Q: What does Stillinger-Weber (force field) give for Zn₂CdS₃ (space group P3m1) (uniaxial strain ε = +1.5% along [112̄0])?
A: The mean atomic volume is 21.5 Å³ per atom.

Q: What does LDA give for ZnTe (space group F-43m)?
A: The mean atomic volume is 27.3 Å³ per atom.
Experiment gives it a volume of 28.22 Å³/atom (diffraction).

Task: estimate the PBE result for infinite-layer FeSrO₂ (ISPIN = 1).
Answer: mean atomic volume 13.1 Å³ per atom
In the lab, FeSrO2 (P4/mmm) shows a volume of 13.84 Å³/atom (diffraction).

Task: estimate the WC result for ordered HgS₀.₅Se₀.₅ (space group R3̄m).
Answer: minimum optical phonon frequency ω_min at the Γ point (imaginary modes negative) -66.84 1/cm